- Y$_2$HfO$_5$ (space group Cmcm, #63): MACE-MPA-0 (machine-learned potential) atomic volume 15.9 Å3/atom
- SrScAgSSe$_2$ (space group Cmcm, #63): r2SCAN+D3(BJ)-ATM atomic volume 22.7 Å3/atom
- BaYCuSe$_3$ (space group P2$_1$/m, #11): PBEsol atomic volume 26.0 Å3/atom
- NbNi3 (space group P63/mmc): PBEsol atomic volume 11.9 Å3/atom [lab value: NbNi3 (Pmmn): volume = 12.44 Å³/atom (diffraction)]
- PbF$_3$ (space group Fm$\bar{3}$m, #225): r2SCAN atomic volume 22.7 Å3/atom
- Nb6Mo5Al (space group Immm): PET-MAD-S 1.6 (machine-learned potential) atomic volume 16.8 Å3/atom
- Ca$_2$Pd$_6$Ga (space group C2/m, #12): r2SCAN+D3(BJ)-ATM atomic volume 17.8 Å3/atom
- BaSr$_2$RuSb$_2$O$_6$ (space group P3m1, #156): MACE-MPA-0 (machine-learned potential) atomic volume 16.8 Å3/atom
- HfZrVN$_3$ (space group Imm2, #44): PBEsol atomic volume 10.7 Å3/atom
- ErNi₃Si₂ (space group No. 191): PBEsol atomic volume 13.4 Å3/atom
- Re$_3$CdGe$_2$ (space group P6/mmm, #191): HSE06 atomic volume 17.8 Å3/atom
- Ru$_4$Pd$_4$SbAs$_3$ (space group P$\bar{4}$3m, #215): MS-B86bl atomic volume 16.4 Å3/atom
- LiZn$_2$GaSe$_4$ (space group I$\bar{4}$2m, #121): r2SCAN atomic volume 22.9 Å3/atom
- LuAlHF$_5$ (space group I4mm, #107): HSE06 atomic volume 15.1 Å3/atom
- SrCaBi$_2$O$_6$ (space group R3, #146): HSE06 atomic volume 15.3 Å3/atom
- V$_4$MnAl (space group P4/mmm, #123): r2SCAN+rVV10 atomic volume 12.9 Å3/atom
- InGa3P4 (space group Pm-3m): PET-MAD-S 1.6 (machine-learned potential) atomic volume 17.8 Å3/atom
- MoPt$_3$Cu$_2$ (space group P4/mmm, #123): EAM (force field) atomic volume 13.8 Å3/atom
- Cs$_2$SrZn$_2$Se$_4$ (space group C2/m, #12): MACE-MPA-0+D3(BJ) (machine-learned potential) atomic volume 30.6 Å3/atom
- Ta$_4$C$_5$ (space group I4/m, #87): PET-OMat-S (machine-learned potential) atomic volume 12.1 Å3/atom
- TaVGe (space group Imma, #74): HSE06 atomic volume 14.9 Å3/atom
- SbSeCl (space group P2$_1$/m, #11): r2SCAN+D3(BJ) (remark: doubtful: it relaxed to a cell whose proportions differ from the given one's by over 8%) atomic volume 28.4 Å3/atom
- MoPd$_3$ (space group R$\bar{3}$m, #166): PET-MAD-S 1.6 (machine-learned potential) atomic volume 15.1 Å3/atom
- Rh2In5 (space group C2/m): PBEsol atomic volume 19.9 Å3/atom